First-principles data

Crystal & Symmetry & System & Theory & Result & experiment \\
\hline
NbO$_4$Ti & I-4m2 & - & PBE & unit-cell parameter a 3.925 angstrom; unit-cell parameter c 9.791 angstrom; density 4.508 g/cm³; mean nearest-neighbour (NN) spacing 2.006 angstrom; minimum interatomic distance 2.004 angstrom & - \\
CuHf$_2$Sb$_3$ & P-4m2 & - & PBE & unit-cell parameter a 3.922 angstrom; unit-cell parameter c 8.568 angstrom & a = 3.922, c = 8.595 Å (diffraction) \\
CrNaSe$_2$ & R-3m & - & PBEsol & unit-cell parameter a 3.717 angstrom; unit-cell parameter c 20.21 angstrom & a = 3.708 Å (α-NaFeO2 type, hexagonal axes) \\
HfZrO4 & Pmmn & - & PBEsol & unit-cell parameter a 3.576 angstrom; unit-cell parameter b 3.576 angstrom; unit-cell parameter c 10.34 angstrom & - \\
ordered GaAs$_{0.75}$P$_{0.25}$ & P-43m & tellurium-on-phosphorus substitution (Te$_{\mathrm{P}}$), 1 out of 4 & PBEsol & unit-cell parameter a 5.661 angstrom; average nearest-neighbor distance at the 4-coordinate dopant site 2.699 angstrom; volumetric strain based on volume per atom 3.015 % & - \\
Ga$_2$LaPt$_3$ & P6/mmm & aluminum-on-gallium substitution (Al$_{\mathrm{Ga}}$), doped with 16.7% aluminum & r2SCAN & unit-cell parameter a 5.631 angstrom; unit-cell parameter c 3.994 angstrom; average nearest-neighbor distance at the 6-coordinate dopant site 2.553 angstrom; volumetric strain based on volume per atom -0.137 % & - \\
Cd8S5Se3 & P3m1 & Cl substituting for S (site 3 of 5), 1 in 15 & r2SCAN & unit-cell parameter a 4.243 angstrom; unit-cell parameter c 27.68 angstrom; average nearest-neighbor distance at the 4-coordinate dopant site 2.798 angstrom; volumetric strain based on volume per atom 1.264 % & - \\
ordered Ga$_{0.6}$Al$_{0.4}$As & R3m & - & PBEsol & unit-cell parameter a 4.007 angstrom; unit-cell parameter c 49.05 angstrom & - \\